Computed values

PBEsol run on InPd2Ce (Fm-3m, No. 225) finished: heat of formation = -0.65 eV atom⁻¹
r2SCAN+rVV10 run on Pb5Te2I6 (C2/m, No. 12) finished: mean atomic volume = 39.1 Å3/atom
HSE06 run on AlCoRuTi (Pmmm, No. 47) finished: bulk modulus B = 222 GPa
OFR2 run on orthorhombic SnSe (Pnma, No. 62) finished: conduction-band effective mass = 0.22 m0
MS0 run on SnPb3Se2Te2 (P4mm, No. 99) finished: conduction-band effective mass = 0.32 m0
WC run on CO2 (Fm-3m, No. 225) (remark: doubtful: it includes the strain energy of another functional's geometry) finished: ΔE (vs. Cc phase) = 3105 meV/atom
PBEsol+DMFT run on ZrNiGeAs (P4/nmm, No. 129), under +2.25% shear between [110] and [001] finished: calculated energy gap = 0.00 eV
GFN1-xTB (tight binding) run on ordered Hf0.25Ti0.75Se2 (C2/m, No. 12), 0.5 GPa (remark: doubtful: it relaxed to a cell whose proportions differ from the given one's by over 8%) finished: electronic density of states near the Fermi level (within about 0.4 eV) = 1.645 states/eV per atom
PBEsol run on In2GaFe5 (P4/mmm, No. 123), 5 GPa finished: magnetic moment per atom = 1.27 Bohr magnetons per atom
r²SCAN run on ZrIr6Al (P4/mmm), +2% uniaxial strain along [001] finished: electronic density of states near the Fermi level (within about 0.2 eV) = 0.830 states/eV per atom, energy difference ΔE with respect to the unstrained lattice = 3.919 meV/atom, uniaxial stress σ (positive in tension) = 4.061 GPa
HSE06 run on ordered Cd0.25Zn0.75O (P-4m2, No. 115), -0.75% isotropic strain within the (001) plane finished: mean atomic volume = 13.0 Å3/atom
PET-OMat-S (machine-learned potential) run on Pt6Ti2B (Fm-3m, No. 225) finished: lowest q = 0 optical phonon frequency ν_opt (minus sign if imaginary) = 27.99 cm^-1
PBEsol run on Ga2B3N5 (Cm, No. 8), -0.75% isotropic strain within the (010) plane finished: mean atomic volume = 7.7 Å3/atom
r²SCAN run on NbCuO3 (P21/c, No. 14), +1.6% isotropic strain within the (100) plane finished: mean atomic volume = 11.2 Å3/atom [expt.: unstrained NbCuO3 (C2/m): volume 13.54 Å³/atom (diffraction)]
PET-OMat-S (machine-learned potential) run on PdPbS (Pca21) (remark: without LO-TO splitting) finished: highest-frequency Γ mode without LO–TO splitting = 271 cm^-1
PBEsol run on ordered Na0.8Cs0.2H (R-3m, No. 166) (remark: doubtful) finished: harmonic mean of the directional hole effective masses = 1.337 m0
r²SCAN run on In4PdNi3Sr4 (Pm, No. 6), under biaxial strain of +2% in the (010) plane, other dimensions fixed (remark: doubtful) finished: energy difference ΔE with respect to the unstrained lattice = 6.138 meV/atom
PBEsol run on AuLa (R-3m, No. 166) finished: bulk modulus B = 65 GPa
PBEsol run on CaPtO3 (P63mc) (remark: without LO-TO splitting) finished: highest-frequency Γ mode without LO–TO splitting = 674 cm^-1
r²SCAN run on Co2PtCuO4 (P2/c, No. 13), 2 GPa finished: mean atomic volume = 10.0 Å3/atom
LDA run on NiFeYBaO5 (P4mm, No. 99) (remark: doubtful) finished: electronic density of states near the Fermi level (within about 0.2 eV) = 0.552 states/eV per atom, spin polarization ratio near the Fermi energy = -13.71 %, maximum atom-resolved spin moment = 3.017 Bohr magnetons
N12 run on Bi3As5Te6 (Pm, No. 6), -1% isotropic strain within the (001) plane finished: calculated energy gap = 0.00 eV
HSE06 run on PuGe2 (C2/c, No. 15), +0.75% uniaxial deformation along [001] finished: electronic density of states near the Fermi level (within about 0.4 eV) = 0.342 states/eV per atom, maximum atom-resolved spin moment = 4.918 Bohr magnetons
LDA run on Rh4VMg3 (R-3m, No. 166) (remark: doubtful: it includes the strain energy of another functional's geometry) finished: heat of formation = -0.49 eV atom⁻¹
HSE12 run on Hg2Cd4SeTe5 (Cm, No. 8) finished: calculated energy gap = 1.09 eV
PBEsol run on triclinic WO3 finished: a-axis lattice constant = 7.492 Å, lattice constant b = 7.600 Å, unit-cell parameter c = 7.704 Å, density = 7.021 g/cm³, average nearest-neighbour interatomic distance = 1.809 Å [expt.: a = 7.309, b = 7.522, c = 7.678 Å (diffraction, on the paper's own axes), density 7.16 g/cm³ (triclinic)]
PET-OMat-S (machine-learned potential) run on Ga2Cr5Ti (P-4m2, No. 115) finished: heat of formation = -0.04 eV atom⁻¹
r²SCAN run on La2CuAu3Sn4 (P-4m2), -0.8% biaxial strain in the (110) plane finished: mean atomic volume = 23.7 Å3/atom
DD-r2SCANH run on C6H10O3 (P32), at 6 GPa finished: calculated smallest direct gap = 8.223 eV
r²SCAN run on In2GaPBi2 (I-4m2, No. 119) finished: mean atomic volume = 31.8 Å3/atom
MACE-MPA-0 (machine-learned potential) run on CrNaCs2F6 (Fm-3m, No. 225) finished: bulk modulus B = 35 GPa
PET-MAD-S 1.6 (machine-learned potential) run on W4Te3 (R-3m, No. 166) (remark: doubtful: it includes the strain energy of another functional's geometry) finished: heat of formation = 0.73 eV atom⁻¹